Calculated properties

[GGA-PBEsol] NpRu2Si2 (I4/mmm), (100) surface, 4.1 Å film (remark: doubtful: the result may have an error that comes from the set-up or the analysis): largest spin moment on one atom = 3.346 μB
[optPBE-vdW] ScMnF5 (C2/c): largest spin moment on one atom = 4.560 μB
[HSE] Hf3Si, (111)-oriented slab, about 7 Å thick, with Ti for the outermost Hf: largest spin moment on one atom = 1.372 μB
[HISS] rhombohedral NiPtO3 (#148), (11-20) surface, 10.3 Å film (remark: not the ground state): largest spin moment on one atom = 1.750 μB
[AK13] monoclinic TaNbO5 (#9), Re replacing Ta (Re_Ta), 1 in 4 (remark: doubtful: differences from other cells or methods may come from unequal k-meshes, smearings or other settings): largest spin moment on one atom = 1.669 μB
[HSE] BaRhTeO6 (P312), (11-20) surface, 5.2 Å film: largest spin moment on one atom = 0.411 μB
[r²SCAN] cubic TiRhCoSn (#216), (110) surface, 6.5 Å film (remark: not the ground state; doubtful): largest spin moment on one atom = 1.611 μB
[HISS] CuInCr4S8 (F-43m): largest spin moment on one atom = 2.960 μB; vs expt.: ordered moment = 2.54 μB (A-site ordered spinel (breathing pyrochlore), for Cr, 2 K, powder neutron diffraction)
[HSE06+D3(BJ)] monoclinic V2Sn2S3Se5 (#8), 2D sheet, 2 layers: largest spin moment on one atom = 1.385 μB
[HSE] tetragonal VGeO4 (#109): largest spin moment on one atom = 1.015 μB
[AM05] rhombohedral CrGaB2O6 (#148): largest spin moment on one atom = 2.815 μB
[TASK] rhombohedral KTbS2 (#166): largest spin moment on one atom = 5.798 μB
[r²SCAN] hexagonal ErH3O3 (#176) (remark: not the ground state): largest spin moment on one atom = 2.964 μB
[TASK] rhombohedral Na2PbMnBr6 (#146): largest spin moment on one atom = 4.636 μB
[r²SCAN] tetragonal Sr2CoMoO6 (remark: not the ground state): largest spin moment on one atom = 2.646 μB
[r²SCAN] tetragonal uranium oxyselenide (UOSe) (#129): largest spin moment on one atom = 2.017 μB; vs expt.: ordered moment = 2.2 μB (for U, 4.2 K)
[BEEF-vdW] trigonal Mo3VSe4Te4 (#156) (remark: doubtful: the moment doesn't fit the electron count, so bands are partly filled on this k-mesh): largest spin moment on one atom = 0.918 μB
[r²SCAN] cubic barium zinc tungstate (Ba2ZnWO6) (#225), Ta replacing W (Ta_W), 1 in 4: largest spin moment on one atom = 0.083 μB
[vdW-DF2] Mn2CuAs2O8 (P-1): largest spin moment on one atom = 4.351 μB
[HISS] Cs2K2OsO4 (C2/m), (010) surface, 9.6 Å film: largest spin moment on one atom = 1.049 μB
[r²SCAN] monoclinic CuHgO2 (#12), (010) surface, 4.5 Å film: largest spin moment on one atom = 0.290 μB
[r²SCAN] monoclinic Cs3IrF6 (#12), neutral F self-interstitial (F_i), 30-atom cell (remark: doubtful: differences from other cells or methods may come from unequal k-meshes, smearings or other settings): largest spin moment on one atom = 0.465 μB
[HSE06+D3(BJ)] orthorhombic vanadium diselenide (VSe2) (#64): largest spin moment on one atom = 1.345 μB
[GGA-PBEsol] triclinic Ca2MnN3 (#2), (001) surface, 5.8 Å film: largest spin moment on one atom = 0.615 μB